Calculated properties

Within DFT (r2SCAN), monoclinic CaSmAlTiO6 [Pc] is found to have a shear modulus G of 115 GPa and a Young's modulus of 289 GPa.
a cubic YPt12Zn3(211) slab [Im-3m] was studied in DFT (r2SCAN), where its surface energy per unit area equals 1.77 J/m².
monoclinic AcCu8In7O16 [C2/m] was studied in hybrid DFT (HSE06), where its theoretical density equals 6.48 g/cc and its E_compound − E_competing phases equals 32 meV/atom.
Within DFT (PBEsol), tetragonal TiNbPt3 [I4mm] is found to have a shear modulus G of 105 GPa and a Young's modulus of 275 GPa.
La2Y68Th3Mo11O144 [P1] was studied in DFT (r2SCAN), where its theoretical density equals 5.52 g/cc and its atomisation energy per atom equals 6.99 eV/atom.
orthorhombic AgInS2 was studied in HISS, where its computed bandgap energy Eg from HISS equals 2.09 eV and its computed difference between the lowest direct and fundamental band gaps (E_dir − Eg) in HISS equals 0.00 eV. Measurements on it find a band gap of 1.94 eV (powder, diffuse reflectance).
Within DFT (r2SCAN), monoclinic MgHf4Nb6Pb4C8 [P2/m] is found to have a net magnetic moment μ of 0.00 μ_B/atom.
Within DFT (r2SCAN), orthorhombic InAl3As4 [Pmn2_1] is found to have an enthalpy of formation of -0.56 eV/atom.
Within r²SCAN+rVV10, SbC2N2F5 [Cmcm] is found to have a net magnetic moment μ of 0.00 μ_B/atom.
Within DFT (r2SCAN), tetragonal Ba2LaSc4In3O2 [I4/mmm] is found to have a shear modulus G of 30 GPa and a Young's modulus of 73 GPa.
Pd on the Ag site in monoclinic K3Na2Ag3Sn4O12 [C2/m] was studied in the study of a defect (r²SCAN, along one configuration coordinate), where its full width at half maximum of the defect emission at 300 K equals 0.37 eV and its total Huang-Rhys (HR) factor of the defect centre equals 4.6.
Within r²SCAN+rVV10, tetragonal KGaSe2 [I-4m2] is found to have a shear modulus G of 22 GPa and a Young's modulus of 55 GPa.
monoclinic MgZnSnIrSbO8 [P2] was studied in hybrid DFT (HSE06), where its net magnetic moment μ equals 0.00 μ_B/atom.
Within DFT (r2SCAN), triclinic Rb12Zn17GeS24 [P1] (non-spin-polarized) is found to have an enthalpy of formation of -1.11 eV/atom.
a tetragonal Rb2ScCuP2(001) slab [P-4m2] was studied in r²SCAN+rVV10, where its semilocal IP equals 1.38 eV and its electron affinity Eea calculated with a semilocal XC functional equals -0.02 eV.
Within r²SCAN+rVV10, a neutral Cd monovacancy in orthorhombic CdInAsTe [Pmn2_1] is found to have a vacancy-induced Δμ_tot of 0.00 μ_B.